First-principles data

| formula | symmetry | method | shear modulus [GPa] | Young's modulus [GPa] | Poisson ratio | density [g/cm³] | hydrostatic bulk modulus [GPa] | universal anisotropy index | measured |
|---|---|---|---|---|---|---|---|---|---|
| K2ZnBr4 | P21 | r²SCAN+rVV10 | 6.2 | 16.3 | 0.31 | 3.43 | 14.2 | 1.9 | - |
| Ge3Sb3Sc10 | P-62m, #189 | DFT-r2SCAN | 57.9 | 142 | 0.22 | 4.99 | 84.2 | 0.06 | - |
| GaLaSe3 | C2/m, #12 | r²SCAN+rVV10 | 25.9 | 67.2 | 0.29 | 5.62 | 52.7 | 0.66 | - |
| Al3CuPt | P21/m, #11 | DFT-r2SCAN | 57.7 | 151 | 0.31 | 7.36 | 128 | 0.43 | - |
| NbMnRuSn | F-43m | DFT-r2SCAN | 50.4 | 138 | 0.37 | 9.43 | 173 | 2.6 | - |
| Fe2SnTa | Fm-3m, #225 | DFT-r2SCAN | 98.6 | 247 | 0.25 | 11.6 | 168 | 0.18 | - |
| Ge2HoRh | Immm, #71 | DFT-r2SCAN | 53.2 | 140 | 0.31 | 9.23 | 125 | 0.56 | - |
| Fe2Ta2Y | I4/mmm, #139 | DFT-r2SCAN | 53.2 | 140 | 0.31 | 10.4 | 121 | 0.60 | - |
| HfRh2Zr | Cmcm, #63 | DFT-r2SCAN | 61.7 | 166 | 0.35 | 11.1 | 181 | 0.56 | - |
| Ga4HfSc | Immm, #71 | DFT-r2SCAN | 55.7 | 142 | 0.28 | 8.10 | 106 | 1.3 | - |
| F4SnV | C2/c, #15 | r²SCAN+U | 21.5 | 57.5 | 0.34 | 4.65 | 57.7 | 0.43 | - |
| Au4CaPd | F-43m, #216 | DFT-r2SCAN | 38.4 | 104 | 0.35 | 13.4 | 115 | 0.36 | - |
| Pt3CrTe8 | C2/m | r²SCAN+rVV10 | 28.3 | 70.7 | 0.25 | 8.99 | 38.3 | 2.6 | - |
| Ti5C4O | Immm | DFT-r2SCAN | 192 | 460 | 0.20 | 5.01 | 255 | 0.01 | - |
| AlFeO5P | P21/c, #14 | r²SCAN+U | 40.1 | 105 | 0.31 | 3.14 | 90.1 | 0.43 | AlFeO5P (monoclinic): density 3.14 g/cm³ (calculated from X-ray cell) |
| NbVCr | Imma | DFT-r2SCAN | 82.5 | 218 | 0.32 | 7.51 | 200 | 0.06 | - |
| C4Cl17Gd10 | P-1, #2 | r²SCAN+rVV10 | 12.8 | 33.5 | 0.31 | 4.73 | 28.1 | 5.3 | - |
| S3Zr2 | C2/m, #12 | DFT-r2SCAN | 49.7 | 125 | 0.25 | 4.51 | 84.0 | 0.70 | S3Zr2 (cubic): density 4.29 g/cm³ (theoretical density) |
| Ir4La3Si4 | Immm, #71 | DFT-r2SCAN | 61.5 | 162 | 0.31 | 10 | 143 | 0.18 | - |
| tetragonal cerium vanadate | I41/amd, #141 | r²SCAN+U | 37.3 | 101 | 0.35 | 4.76 | 110 | 5.8 | density 4730 kg/m³ (295 K), bulk modulus 125 GPa (zircon, powder, 300 K, high-pressure synchrotron XRD) |
| CaNiSi3 | Cmmm, #65 | DFT-r2SCAN | 75.0 | 181 | 0.21 | 3.65 | 102 | 0.18 | - |
| YPt2Zn5 | Immm | DFT-r2SCAN | 28.7 | 78.7 | 0.37 | 9.76 | 98.9 | 1.0 | - |
| Ba2Zn(PO4)2 | C2/m | DFT-r2SCAN | 23.2 | 62.5 | 0.34 | 4.18 | 65.1 | 2.7 | - |
| Y4SbAs2Te | P2/m | r²SCAN+rVV10 | 49.7 | 122 | 0.23 | 5.86 | 75.5 | 0.83 | - |